Calculated properties

Within GGA-PBEsol, α-quartz SiO₂(10-10) surface in P3₁21 (15.9 Å film) is found to have an ionization energy of 7.5 eV. In experiments on SiO2 (amorphous), the ionisation energy is 9.4 eV. Within r²SCAN, a two-dimensional crystal of Ga₄TeSeS₂ (remark: doubtful) is found to have an ionization energy of 5.6 eV. rhombohedral ZnSiN₂(11-20) surface in R3m (9.2 Å film) was studied in GGA-PBEsol, where its ionization energy equals 5.5 eV. Within LDA, a sheet of InGaSe2 in P-3m1 (2 layers) is found to have an ionization energy of 5.7 eV. Within r²SCAN, anatase HfO₂(001) surface (13.1 Å film) is found to have an ionization energy of 6.2 eV. orthorhombic GaAl₂P₃(010) surface in Imm2 (11.6 Å film) was studied in PW91, where its ionization energy equals 5.6 eV. Within GGA-PBE, trigonal LaYO₃(11-20) surface in P3m1 (5.7 Å film) is found to have an ionization energy of 3.8 eV. A two-dimensional crystal of rhombohedral WSTe in R3m (1 layer) was studied in PBE+D3(BJ) (remark: doubtful), where its ionization energy equals 4.3 eV. hexagonal HCdOCl(11-20) surface in P6₃mc (7.3 Å film) was studied in r²SCAN+rVV10, where its ionization energy equals 7.4 eV. The (001) surface of orthorhombic SrSnO3 in Pnma (5.8 Å film) was studied in PBE+D3, where its ionization energy equals 5.3 eV. Experimentally, SrSnO3 (Pnma) has an ionisation energy of 8.024 eV (film, 11 nm, in situ UPS). Within PBE0@PBE, a thin film exposing the (11-20) face of LiGaS₂ (about 8 Å thick (on the ordered crystal's own axes), with Se for the outermost S) is found to have an ionization energy of 7.1 eV. zinc-blende CdS(110) surface in F-43m (14.4 Å film) was studied in GGA-PBEsol, where its ionization energy equals 6.0 eV. As measured, CdS (phase not stated) has an ionisation energy of 6.7 eV (single crystal, (110) face, 1x1 surface). Within r²SCAN, trigonal GaAlN₂(11-20) surface in P3m1 (7.9 Å film) is found to have an ionization energy of 5.9 eV. Within r²SCAN, KNO₃-III(11-20) surface (11.0 Å film) is found to have an ionization energy of 6.4 eV. hexagonal La₂O₂S(11-20) surface (8.0 Å film) was studied in HSE06@PBE, where its ionization energy equals 4.9 eV. Within GGA-PBEsol, rhombohedral Li₂TaNbO₆(11-20) surface in R-3 (10.4 Å film) (remark: doubtful: the cells may differ in a second way, such as a distortion that only some of them made, so their differences needn't come from the stated change) is found to have an ionization energy of 6.8 eV. Within HSE06@PBE, a two-dimensional crystal of monoclinic HfPtS₄ in P2/m (2 layers) is found to have an ionization energy of 6.6 eV. A two-dimensional crystal of rhombohedral As₂Se₃ in R-3m (3 layers) was studied in HSE06+D3(BJ), where its ionization energy equals 5.3 eV. rhombohedral CdZnTe₂(11-20) surface in R3m (6.8 Å film) was studied in GGA-PBE, where its ionization energy equals 5.3 eV. Within GGA-PBE, a sheet of MoS2 is found to have an ionization energy of 5.9 eV. A two-dimensional crystal of monoclinic Mo₂S₃Se in P2/m (1 layer) was studied in r²SCAN (remark: doubtful), where its ionization energy equals 5.7 eV. Within GGA-PBEsol, AlSb(110) surface (4.4 Å film) is found to have an ionization energy of 5.2 eV. As measured, the (110) surface of AlSb (F-43m) has an ionisation energy of 5.22 eV (single crystal, (110) face, 2e+17 carriers per cm³, 300 K, p-type, photoemission threshold). Within GGA-PBE, the (010) surface of In3AlGaN2Sb3 in Cm (6.0 Å film) is found to have an ionization energy of 4.6 eV. tetragonal K₂PtH₄(100) surface in I4/mmm (5.7 Å film) was studied in GGA-PBE, where its ionization energy equals 4.5 eV. Within LDA, a thin film exposing the (001) face of YN (about 15 Å thick, with La for the outermost Y) is found to have an ionization energy of 2.3 eV. Within GGA-PBEsol, trigonal InGaAsSb(11-20) surface in P3m1 (6.4 Å film) is found to have an ionization energy of 4.9 eV. rhombohedral K₂ClI(11-20) surface in R-3m (11.4 Å film) was studied in LDA, where its ionization energy equals 5.5 eV. rhombohedral ScAlSb₂(11-20) surface in R3m (6.7 Å film) was studied in HSE (remark: doubtful: the cell's symmetry or starting geometry may have kept it from a lower structure), where its ionization energy equals 5.1 eV. Within GGA-PBEsol, tetragonal NaC(110) surface in I4₁/acd (7.1 Å film) is found to have an ionization energy of 4.9 eV. Within r²SCAN, monoclinic PbSbS₂Br(100) surface in C2/m (6.8 Å film) is found to have an ionization energy of 5.3 eV. Within LDA, the (110) surface of zinc-blende InP in F-43m (10.5 Å film) is found to have an ionization energy of 5.4 eV. Experiment gives it an ionisation energy of 5.69 eV ((110) face, photothreshold). Within r²SCAN, trigonal Al₂PSb(11-20) surface in P3m1 (6.1 Å film) is found to have an ionization energy of 5.3 eV.